DFT results

r2SCAN+rVV10 gives 3R-MoSe₂ a lattice constant a of 3.308 Å, a lattice constant c of 19.60 Å, a density of 6.808 g/cm³ and a mean distance to the nearest neighbour of 2.528 Å. Measurements on it find a = 3.292, c = 19.392 Å (3-layer polytype, powder). Measurements on MoSe2 (hexagonal, P63/mmc) find a density of 6.9 g/cm³ (298 K).
DFT (r2SCAN) gives Ti₂V₃C₄ (space group No. 12) (8 GPa) a lattice constant a of 9.695 Å, a lattice constant b of 2.929 Å, a lattice constant c of 7.187 Å, a density of 5.505 g/cm³, a mean distance to the nearest neighbour of 2.009 Å and a shortest distance from C to its first shell of neighbours of 1.961 Å.
DFT (r2SCAN) predicts that Ti₅Pt₃ (space group No. 115) has a lattice constant a of 4.961 Å, a lattice constant c of 5.064 Å, a density of 10.99 g/cm³ and a mean distance to the nearest neighbour of 2.537 Å.
DFT (r2SCAN) gives TaNi₄Cu (space group No. 216) a lattice constant a of 6.553 Å, a density of 11.31 g/cm³ and a mean distance to the nearest neighbour of 2.443 Å.
DFT (r2SCAN) predicts that Al3BN2P2 (space group P-4m2) has a lattice constant a of 3.320 Å, a lattice constant c of 9.324 Å, a density of 2.936 g/cm³, a mean distance to the nearest neighbour of 1.956 Å, a shortest distance from N to its first shell of neighbours of 1.929 Å and a longest distance from N to its first shell of neighbours of 1.945 Å.
DFT (r2SCAN) predicts that Ga2Al2N3As (space group P3m1) (at 10 GPa) has a lattice constant a of 3.233 Å, a lattice constant c of 10.99 Å, a density of 5.183 g/cm³, a mean distance to the nearest neighbour of 1.960 Å, a shortest distance from Al to its first shell of neighbours of 1.878 Å and a longest distance from Al to its first shell of neighbours of 1.928 Å.
DFT (r2SCAN) predicts that SnSi₆C (space group No. 111) has a lattice constant a of 5.341 Å, a lattice constant c of 5.236 Å, a density of 3.327 g/cm³, a mean distance to the nearest neighbour of 2.167 Å, a shortest distance from Sn to its first shell of neighbours of 2.492 Å and a longest distance from Sn to its first shell of neighbours of 2.492 Å.
DFT (r2SCAN) predicts that CaMg₃Se₄ (space group No. 8) (3 GPa) has a lattice constant a of 13.71 Å, a lattice constant b of 4.456 Å, a lattice constant c of 8.070 Å, a density of 3.576 g/cm³, a mean distance to the nearest neighbour of 2.600 Å and a shortest distance from Mg to its first shell of neighbours of 2.507 Å.
DFT (r2SCAN) gives BaMg₂P₂ (space group No. 164) a lattice constant a of 4.362 Å, a lattice constant c of 7.601 Å, a density of 3.287 g/cm³ and a mean distance to the nearest neighbour of 2.752 Å. Measurements on it find a = 4.367 Å (powder, Guinier X-ray diffraction).
DFT (r2SCAN) gives AgCuMgSnTe₄ (space group No. 82) (+1% strain applied along the [001] axis) a lattice constant a of 6.341 Å, a lattice constant c of 12.66 Å, a density of 5.382 g/cm³, a mean distance to the nearest neighbour of 2.663 Å, a shortest distance from Te to its first shell of neighbours of 2.579 Å and a longest distance from Te to its first shell of neighbours of 2.821 Å.
DFT (r2SCAN) gives NiSbO₂ (space group No. 20) (+1% strain applied along the [100] axis) a lattice constant a of 5.223 Å, a lattice constant b of 8.553 Å, a lattice constant c of 4.896 Å, a density of 6.451 g/cm³, a mean distance to the nearest neighbour of 2.019 Å and a shortest distance from O to its first shell of neighbours of 2.018 Å.
hybrid DFT (HSE06) gives Sc₅GaN₆ (space group No. 10) a lattice constant a of 5.463 Å, a lattice constant b of 3.144 Å, a lattice constant c of 7.689 Å, a density of 4.760 g/cm³, a mean distance to the nearest neighbour of 2.206 Å and a β of the conventional cell of 90.63 °.
DFT-PBEsol predicts that Ba₂Sr₂InGa₃Al₄ (space group No. 107) has a lattice constant a of 6.337 Å, a lattice constant c of 15.81 Å, a density of 4.613 g/cm³ and a mean distance to the nearest neighbour of 2.925 Å.
DFT-PBEsol gives HfAlC2 (space group P4/mmm) a lattice constant a of 3.184 Å, a lattice constant c of 4.435 Å, a density of 8.473 g/cm³ and a mean distance to the nearest neighbour of 2.218 Å.
DFT (r2SCAN) predicts that IrPdSi2 (space group Pmn21) has a lattice constant a of 3.506 Å, a lattice constant b of 5.443 Å, a lattice constant c of 6.063 Å, a density of 10.19 g/cm³ and a mean distance to the nearest neighbour of 2.393 Å.
r2SCAN+rVV10 predicts that Cu₂CrS₄ (space group No. 121) has a lattice constant a of 5.217 Å, a lattice constant c of 9.946 Å, a density of 3.771 g/cm³, a mean distance to the nearest neighbour of 2.161 Å, a shortest distance from S to its first shell of neighbours of 2.125 Å and a longest distance from S to its first shell of neighbours of 2.250 Å.
DFT (r2SCAN) gives Y₃Sc₂InN₆ (space group No. 12) (+2.4% strain applied along the [010] axis) a lattice constant a of 10.52 Å, a lattice constant b of 4.876 Å, a lattice constant c of 6.648 Å, a density of 5.704 g/cm³, a mean distance to the nearest neighbour of 2.290 Å and a shortest distance from Sc to its first shell of neighbours of 2.223 Å.
DFT (r2SCAN) gives ZnGaSnSb3 (space group Imm2) a lattice constant a of 4.430 Å, a lattice constant b of 4.453 Å, a lattice constant c of 18.70 Å, a density of 5.572 g/cm³, a mean distance to the nearest neighbour of 2.681 Å and a mean distance from Sb to its 4 nearest neighbours of 2.716 Å.
HSE06+D3 gives SiBr₃ (space group No. 148) a lattice constant a of 6.793 Å, a lattice constant c of 22.04 Å, a density of 3.030 g/cm³, a mean distance to the nearest neighbour of 2.198 Å, a shortest distance from Br to its first shell of neighbours of 2.198 Å and a longest distance from Br to its first shell of neighbours of 2.198 Å.
DFT-PBEsol predicts that Ti₄Fe (space group No. 87) (6 GPa) has a lattice constant a of 6.968 Å, a lattice constant c of 2.935 Å, a density of 5.764 g/cm³ and a mean distance to the nearest neighbour of 2.507 Å.
DFT (r2SCAN) gives Y3InO (space group Pm-3m) a lattice constant a of 4.771 Å, a density of 6.077 g/cm³, a mean distance to the nearest neighbour of 2.583 Å and a mean distance from In to its 12 nearest neighbours of 3.374 Å.
DFT (r2SCAN) predicts that SrAgO₂ (space group No. 65) has a lattice constant a of 7.225 Å, a lattice constant b of 9.988 Å, a lattice constant c of 3.392 Å, a density of 6.172 g/cm³ and a mean distance to the nearest neighbour of 2.211 Å.
r2SCAN+rVV10 gives ordered GeS₁.₅Se₀.₅ (space group No. 6) (biaxial ε∥ = +1%, (100) plane) a lattice constant a of 5.935 Å, a lattice constant b of 3.497 Å, a lattice constant c of 6.042 Å, a density of 4.243 g/cm³, a mean distance to the nearest neighbour of 2.436 Å and a shortest distance from Ge to its first shell of neighbours of 2.405 Å.
DFT (r2SCAN) gives TiAgCu₄ (space group No. 216) a lattice constant a of 6.810 Å, a density of 8.622 g/cm³ and a mean distance to the nearest neighbour of 2.546 Å.